First-principles data

Task: estimate the SCAN result for a neutral Li interstitial in Sr2MgH6 in P-3m1 (27-atom cell).
Answer: computed max. energy gap near EF 3.267 eV and computed energy separation between the highest filled and lowest empty states 0.000 eV

Q: What does r2SCAN+D3(BJ) give for the neutral point defect Mg_Zn in ordered Mg0.5Zn0.5O in #166 (32-atom cell)?
A: The computed max. energy gap near EF is 2.887 eV and the computed energy separation between the highest filled and lowest empty states is 2.887 eV.
As measured, Mg0.5Zn0.5O (alloy, P63mc) has a band gap of 4.5 eV (film).

Task: estimate the HSEsol result for a two-dimensional crystal of BiBr3.
Answer: computed max. energy gap near EF 3.722 eV and computed energy separation between the highest filled and lowest empty states 3.722 eV

Task: estimate the PBE result for the point defect S_I (4-fold site) in CsPbI3 in #140 (8.33% S).
Answer: computed max. energy gap near EF 1.308 eV and computed energy separation between the highest filled and lowest empty states 0.000 eV

Q: What does PBE give for the point defect As_S (next to 6 Ge) in a sheet of Sc2Ge2S5 (20% As)?
A: The computed max. energy gap near EF is 0.249 eV and the computed energy separation between the highest filled and lowest empty states is 0.000 eV.

Q: What does PBEsol+D3 give for In2GaAlN4 in #156?
A: The computed max. energy gap near EF is 0.622 eV and the computed energy separation between the highest filled and lowest empty states is 0.622 eV.

Task: estimate the PW91 result for the neutral point defect Sr_i in PbSb2O6-type SrSb2O6 (27-atom cell).
Answer: computed max. energy gap near EF 1.533 eV and computed energy separation between the highest filled and lowest empty states 0.897 eV
As measured, undoped SrSb2O6 (P-31m) has a band gap of 5.0 eV (powder, optical).

Task: estimate the PBE result for BeZnSe2 in #156.
Answer: computed max. energy gap near EF 2.115 eV and computed energy separation between the highest filled and lowest empty states 2.115 eV

Task: estimate the r2SCAN+D3(BJ) result for Cd6S5Se in P3m1.
Answer: computed max. energy gap near EF 1.251 eV and computed energy separation between the highest filled and lowest empty states 1.251 eV

Task: estimate the B3LYP result for the neutral point defect V_Zr in ordered Hf0.5Zr0.5O2 in #115 (24-atom cell).
Answer: computed max. energy gap near EF 3.137 eV, computed energy separation between the highest filled and lowest empty states 2.169 eV, total spin magnetic moment of the cell 4 μ_B and maximum site-projected spin moment 0.680 μ_B

Task: estimate the PBEsol result for the neutral point defect V_O in tetragonal HfO2 (under -3% of biaxial strain in the (001) plane, 24-atom cell).
Answer: computed max. energy gap near EF 2.639 eV and computed energy separation between the highest filled and lowest empty states 1.413 eV
When undoped HfO2 (monoclinic, P21/c) is measured, the band gap is 5.8 eV.

Task: estimate the PBE0@PBE result for the point defect Bi_Sb in pyrargyrite Ag3SbS3 (1 in 4).
Answer: computed max. energy gap near EF 1.891 eV and computed energy separation between the highest filled and lowest empty states 1.891 eV
When undoped Ag3SbS3 (R3c) is measured, the band gap is 1.77 eV (single crystal, thermal gap from intrinsic conductivity, conductivity vs temperature).

Task: estimate the LDA result for Se substituting for Br in CaCl2-type CaBr2 in Pnnm (1 in 16).
Answer: computed max. energy gap near EF 3.262 eV and computed energy separation between the highest filled and lowest empty states 0.520 eV

Q: What does r²SCAN give for LaSc3N4 in Cmmm?
A: The computed max. energy gap near EF is 0.263 eV and the computed energy separation between the highest filled and lowest empty states is 0.263 eV.

Task: estimate the PBEsol result for the point defect Si_Ga (site 2 of 3) in a sheet of GaTe (8.33% Si).
Answer: computed max. energy gap near EF 0.920 eV and computed energy separation between the highest filled and lowest empty states 0.000 eV

Q: What does MS2 give for InAlAsSb in #160?
A: The computed max. energy gap near EF is 0.270 eV and the computed energy separation between the highest filled and lowest empty states is 0.270 eV.